DFT (PBE) run on BaInAs (space group P3m1), on the lattice of SrInAs finished: theoretical smallest direct gap = 0.747 eV
rev-vdW-DF2 run on InGaTe2 (space group P3m1) (remark: doubtful: the gap is so narrow that the bands may be crossed or inverted) finished: theoretical band gap = 0.1 eV
DFT (PBE) run on ordered Ge₀.₂₅Si₀.₇₅O₂ (space group C2, #5), +1% biaxial strain in the (001) plane finished: longest distance from Ge to its first shell of neighbours = 1.756 Å, strain normal to the (001) plane = 0.079 %
LAK run on Zr₂TiVSi₄ (space group Pmm2, #25), at 12 GPa finished: density of states within about 0.2 eV of the Fermi level = 0.425 states/eV per atom
DFT (PBE) run on Sr₃ZrTi₂O₉ (space group P4/mmm, #123), +3% biaxial strain in the (001) plane finished: lattice constant a = 4.160 Å, lattice constant c = 11.84 Å, density = 4.812 g/cm³, mean distance to the nearest neighbour = 2.167 Å, shortest distance from O to its first shell of neighbours = 1.900 Å, longest distance from O to its first shell of neighbours = 2.097 Å
DFT (PBEsol) run on HfZrN2 (space group P-6m2), on the lattice of HfTiN2 finished: density of states within about 0.2 eV of the Fermi level = 0.226 states/eV per atom, mean Fermi velocity = 5.292 10⁵ m/s
DFT (PBEsol) run on β-silicon nitride (space group P6₃/m, #176), at 4 GPa, started as P63 finished: theoretical smallest direct gap = 4.433 eV [experiment: Si3N4 (c (cubic), Fd-3m) at ambient pressure: band gap 4.8 eV]
DFT-LDA run on Sc₂ZnSi (space group P4/mmm, #123), at 6 GPa finished: theoretical band gap = 0.0 eV
DFT (PBE) run on MoReS₃Se, 2D sheet (remark: doubtful) finished: work function = 4.2 eV
DFT (PBE) run on Pb2HfTiO6 (space group P4mm), at 15 GPa finished: lattice constant a = 3.949 Å, lattice constant c = 8.020 Å, density = 9.783 g/cm³, mean distance to the nearest neighbour = 2.064 Å, shortest distance from Hf to its first shell of neighbours = 1.970 Å, longest distance from Hf to its first shell of neighbours = 2.001 Å
r2SCAN meta-GGA run on MgNi₄S₆ (space group R3̄, #148), -1% uniaxial strain along [0001] finished: mean transverse strain = 0.329 %
HSE06 hybrid DFT run on α-germanium telluride (space group R3m, #160), -0.8% biaxial strain in the (10-10) plane finished: theoretical band gap = 0.5 eV [experiment: unstrained GeTe (R3m): optical gap 0.8 eV (crystalline, approximate absorption edge, probably Burstein-shifted above the true gap)]
r2SCAN meta-GGA run on HfSi₅C₆ (space group P3m1, #156) finished: hole mass (harmonic mean over directions) = 0.737 m_e
DFT (PBE) run on InGaO₃ (space group P6₃/mmc, #194), -1.6% biaxial strain in the (0001) plane finished: volume = 12 Å³ per atom [experiment: unstrained InGaO3 (P63/mmc): volume 11.42 Å³/atom (diffraction)]
MACE-MPA-0 (machine-learned potential) run on La₃Ti₂FeO₉ (space group P4/mmm, #123) (remark: without LO-TO splitting) finished: highest zone-center phonon frequency = 599 cm⁻¹
MACE-MPA-0 (machine-learned potential) run on Zn₇S₄Se₃ (space group R3m, #160) finished: volume = 22 Å³ per atom
PET-MAD-S 1.6 (machine-learned potential) run on CuAu-ordered copper indium sulfide (space group P4̄m2, #115), at 2 GPa finished: shear modulus (Hill average) = 22.34 GPa, Young's modulus (Hill average) = 61.34 GPa, elastic constant C11 = 126.5 GPa, elastic constant C12 = 47.75 GPa, elastic constant C13 = 70.92 GPa, elastic constant C33 = 94.12 GPa
DFT (PBEsol) run on Ge3Si3N8 (space group R3) finished: mean electron effective mass = 0.36 electron masses
optB88-vdW run on In2NP (space group P3m1) finished: volume = 21 Å³ per atom
bond-order (force field) run on zinc-blende CdTe (space group F-43m), +1.2% biaxial strain in the (001) plane (remark: without LO-TO splitting) finished: highest zone-center phonon frequency = 183 cm⁻¹ [experiment: unstrained CdTe (F-43m): highest zone-centre phonon 141 cm⁻¹ (Raman scattering)]
DFT (PBE) run on CuIn₃ (space group P4/mmm, #123) (remark: without LO-TO splitting) finished: highest zone-center phonon frequency = 120 cm⁻¹
PBE+D3 run on Ga2B3N4Sb (space group R3m) (remark: doubtful) finished: density of states within about 0.2 eV of the Fermi level = 0.083 states/eV per atom
DFT (PBEsol) run on AgCo₂Sn (space group Pmm2, #25) finished: formation energy = 0.2 eV per atom
DFT (PBEsol) run on Pb2ZrTiO6 (space group P4mm) finished: lattice constant a = 3.989 Å, lattice constant c = 8.412 Å, density = 8.057 g/cm³, mean distance to the nearest neighbour = 2.061 Å, shortest distance from Zr to its first shell of neighbours = 1.958 Å, longest distance from Zr to its first shell of neighbours = 2.049 Å